Computed values

formula & symmetry & system & theory & remark & result & expt. \\
\hline
BaTaNO2 & P4/mmm & - & DFT (r2SCAN) & - & directionally averaged hole effective mass (harmonic mean) 0.313 m_e; VRH shear modulus G 136.8 GPa; Hill-averaged Young's modulus 335.6 GPa; stiffness matrix element C11 380.4 GPa; stiffness matrix element C12 110.3 GPa & - \\
MgGe2O5 & Cmcm, #63 & - & DFT-PBEsol & doubtful & directionally averaged hole effective mass (harmonic mean) 2.135 m_e & - \\
Li3AgI4 & Pc, #7 & - & DFT (r2SCAN) & - & directionally averaged hole effective mass (harmonic mean) 1.008 m_e; ΔE vs. I-42m order 0.062 meV atom⁻¹ & - \\
ZrTeSe4 & C2/m, #12 & under biaxial strain of +3% in the (100) plane, other dimensions fixed & rev-vdW-DF2 & - & directionally averaged hole effective mass (harmonic mean) 0.513 m_e; strain energy 16.37 meV atom⁻¹; mean in-plane stress σ∥ (positive = tensile) 3.138 GPa & - \\
AlBN2 & Pmm2, #25 & P = 6 GPa & rev-vdW-DF2 & - & directionally averaged hole effective mass (harmonic mean) 1.196 m_e & - \\
BaAgAlF6 & P312, #149 & P = 6 GPa & DFT-PBEsol & doubtful & directionally averaged hole effective mass (harmonic mean) 6.384 m_e & - \\
SrBiO3 & P21/c & +1.5% biaxial strain in the (010) plane & DFT-PBEsol & doubtful & directionally averaged hole effective mass (harmonic mean) 0.977 m_e & - \\
ZrPt2Se6 & C2/m, #12 & - & DFT (LDA) & - & directionally averaged hole effective mass (harmonic mean) 0.474 m_e & - \\
KTlCdSnSe4 & I222, #23 & - & DFT-PBEsol & doubtful & directionally averaged hole effective mass (harmonic mean) 1.100 m_e & - \\
Pb2Hf2ZrO8 & C2/m, #12 & - & DFT (r2SCAN) & - & directionally averaged hole effective mass (harmonic mean) 0.773 m_e & - \\
C2N2S2Se & Pnma, #62 & P = 1 GPa & r2SCAN+D3(BJ) & - & directionally averaged hole effective mass (harmonic mean) 1.952 m_e & - \\
BaCaHf2O6 & P4/mmm, #123 & - & DFT (r2SCAN) & doubtful & directionally averaged hole effective mass (harmonic mean) 1.265 m_e & - \\
K2PtI6 & P4/mnc, #128 & - & GLLB-SC & - & directionally averaged hole effective mass (harmonic mean) 0.599 m_e & - \\
C19H14F6N2 & P-1, #2 & P = 1 GPa & DFT (LDA) & - & directionally averaged hole effective mass (harmonic mean) 2.897 m_e & - \\
C16H30Si2 & P-1, #2 & P = 0.5 GPa & rVV10 & doubtful: two programs disagree under rVV10 & directionally averaged hole effective mass (harmonic mean) 2.724 m_e & - \\
BaSbH & P1 & +3% biaxial strain in the (010) plane & TASK & - & directionally averaged hole effective mass (harmonic mean) 0.637 m_e & - \\
CsZnCoH6 & P312, #149 & P = 3 GPa & DFT (r2SCAN) & - & directionally averaged hole effective mass (harmonic mean) 1.671 m_e & - \\
C8H10FNO & P-1, #2 & - & r2SCAN+D3(BJ) & doubtful & directionally averaged hole effective mass (harmonic mean) 4.910 m_e & - \\
MgHgZn2Te4 & R3m & - & DFT (r2SCAN) & - & directionally averaged hole effective mass (harmonic mean) 0.224 m_e & - \\
GeS2 & I-42d, #122 & under biaxial strain of +2% in the (100) plane & DFT-PBEsol & doubtful & directionally averaged hole effective mass (harmonic mean) 0.592 m_e & - \\
C6H3F3 & C2/c & at 4.5 GPa & DFT (LDA) & doubtful & directionally averaged hole effective mass (harmonic mean) 3.880 m_e & - \\
SeO2 & P212121, #19 & under +2.4% shear between [100] and [001] & r2SCAN+D3(BJ) & doubtful & directionally averaged hole effective mass (harmonic mean) 4.565 m_e & - \\
Ag2InF5 & Cmcm, #63 & under biaxial strain of +1% in the (010) plane, other dimensions fixed & DFT (r2SCAN) & doubtful & directionally averaged hole effective mass (harmonic mean) 3.953 m_e & - \\
C26H26S2 & P-1, #2 & P = 4 GPa & optB88-vdW & doubtful & directionally averaged hole effective mass (harmonic mean) 1.165 m_e & - \\
Sr2ZrO2Se2 & I4/mmm & - & TASK & - & directionally averaged hole effective mass (harmonic mean) 0.508 m_e; median energy of optical transitions 7.734 eV & - \\
ZrS3 & Cmcm & at 3 GPa & r2SCAN+D3(BJ) & doubtful & directionally averaged hole effective mass (harmonic mean) 1.568 m_e & ZrS3 (P21/m) at ambient pressure: hole mass = 0.49 m_e (along a, nano-ARPES) \\
Zn3Ga2Se6 & R3, #146 & under biaxial strain of +2% in the (10-10) plane & LDA (VWN) & - & directionally averaged hole effective mass (harmonic mean) 0.348 m_e & - \\
C10H8I2F2N2Pt & P-1 & at 0.5 GPa & r2SCAN+D3(BJ) & doubtful & directionally averaged hole effective mass (harmonic mean) 2.323 m_e & - \\
Zn5CdB2P2O14 & P1, #1 & - & DFT (r2SCAN) & - & directionally averaged hole effective mass (harmonic mean) 1.924 m_e & - \\
rhombohedral Lu6MoO12 & R-3, #148 & - & DFT-PBEsol & doubtful & directionally averaged hole effective mass (harmonic mean) 2.011 m_e & - \\
Y3O4At & P4/mmm, #123 & - & DFT (r2SCAN) & - & directionally averaged hole effective mass (harmonic mean) 1.173 m_e; median energy of optical transitions 7.535 eV & - \\
Cl & Cmce & at 3 GPa & rev-vdW-DF2 & doubtful & directionally averaged hole effective mass (harmonic mean) 2.931 m_e & - \\